We ran GGA-PBEsol on AlN3ScY (space group P3m1) and found that its bulk modulus K is 203 GPa.
We ran MACE-MPA-0 (machine-learned potential) on AgCuRuTi (space group P4mm) and found that its bulk modulus K is 103 GPa.
In experiments on LaAl2 (Fd-3m), the bulk modulus is 69 GPa. When cubic Laves phase LaAl2 (space group Fd-3m) is calculated with GGA-PBEsol, the bulk modulus K is 72 GPa.
We ran GGA-PBEsol on W2VN3 (space group P-6m2) and found that its bulk modulus K is 384 GPa.
We ran PET-OMAD-S (machine-learned potential) on AlAs3B2 (space group I-4m2) and found that its bulk modulus K is 105 GPa.
Measurements on AlH3 (R-3c) at ambient pressure find a bulk modulus of 40 GPa. We ran LDA on alpha-alane (AlH3) (at 4.5 GPa) and found that its bulk modulus K is 63 GPa.
When C4Nb3Ti (space group Pm-3m) is calculated with PET-OMAD-S (machine-learned potential), the bulk modulus K is 265 GPa.
We ran PET-MAD-S 1.6 (machine-learned potential) on Ag2CuAl (space group I-4m2) and found that its bulk modulus K is 104 GPa.
When AuCu2Y3 (space group P-3m1) is calculated with GGA-PBEsol, the bulk modulus K is 84 GPa.
In the lab, GaSb (F-43m) shows a bulk modulus of 57 GPa (zincblende). We ran GGA-PBEsol on zinc-blende gallium antimonide and found that its bulk modulus K is 50 GPa.
When AlRh2Zn (space group P4/mmm) is calculated with GGA-PBEsol, the bulk modulus K is 209 GPa.
When GaAlN2 (space group R-3m) is calculated with PET-OMAD-S (machine-learned potential), the bulk modulus K is 253 GPa.
Experimentally, C (diamond, Fd-3m) has a bulk modulus of 442 GPa. We ran PET-OMAD-S (machine-learned potential) on lonsdaleite (C) (space group P63/mmc) and found that its bulk modulus K is 429 GPa.
When Al2LiRh (space group Fm-3m) is calculated with GGA-PBEsol, the bulk modulus K is 129 GPa.
When AlCuHf2 (space group P4/mmm) is calculated with GGA-PBEsol, the bulk modulus K is 126 GPa.
When AlRuTi2 (space group P4/mmm) (lattice fixed to that of Ti2RuCu) is calculated with r²SCAN, the bulk modulus K is 204 GPa.
When ordered In0.75Ga0.25N (space group P-4m2) is calculated with GGA-PBEsol, the bulk modulus K is 145 GPa.
When CGe2Si (space group P-4m2) (ε_[001] = -1%, uniaxial) is calculated with GGA-PBEsol, the bulk modulus K is 113 GPa.
We ran GGA-PBEsol on W4Nb (space group R-3m) and found that its bulk modulus K is 294 GPa.
In experiments on YZn (Pm-3m), the bulk modulus is 62 GPa. When CsCl-type YZn is calculated with PET-OMAD-S (machine-learned potential), the bulk modulus K is 59 GPa.
Experiment gives Sc (P63/mmc) a bulk modulus of 58.4 GPa (hcp, 298 K). When hcp scandium is calculated with GGA-PBEsol, the bulk modulus K is 58 GPa.
We ran r²SCAN on PdPtSn2 (space group P-3m1) and found that its bulk modulus K is 129 GPa.
We ran PET-OMAD-S (machine-learned potential) on KNbO2 (space group P6_3/mmc) and found that its bulk modulus K is 143 GPa.
Experimentally, ClFSr (P4/nmm) has a bulk modulus of 61 GPa. When matlockite-type ClFSr is calculated with PET-OMAD-S (machine-learned potential), the bulk modulus K is 53 GPa.
When Li8SeS3 (space group Pm-3m) is calculated with PET-OMat-S (machine-learned potential), the bulk modulus K is 38 GPa.
We ran GGA-PBEsol on Li5Zr2 (space group R-3m) and found that its bulk modulus K is 26 GPa.
We ran LDA on InLi2Mg (space group Fm-3m) and found that its bulk modulus K is 37 GPa.
When NiRhAl2 (space group P4/mmm) is calculated with PET-OMat-S (machine-learned potential), the bulk modulus K is 172 GPa.
Measurements on AlN (wurtzite, P63mc) find a bulk modulus of 208 GPa (powder, high-pressure XRD). We ran GGA-PBEsol on zinc-blende aluminum nitride and found that its bulk modulus K is 201 GPa.
When AsB2N (space group P-4m2) ((001)-plane biaxial strain: +1%) is calculated with GGA-PBEsol, the bulk modulus K is 194 GPa.
As measured, ZrB2 (P6/mmm) at ambient pressure has a bulk modulus of 218 GPa. When AlB2-type zirconium diboride (at 5 GPa) is calculated with GGA-PBEsol, the bulk modulus K is 270 GPa.
Experimentally, MoB2 (P6/mmm) has a bulk modulus of 317 GPa (powder, synchrotron XRD in a diamond anvil cell to 32.1 GPa). When α-MoB2 (space group P6/mmm) is calculated with GGA-PBEsol, the bulk modulus K is 321 GPa.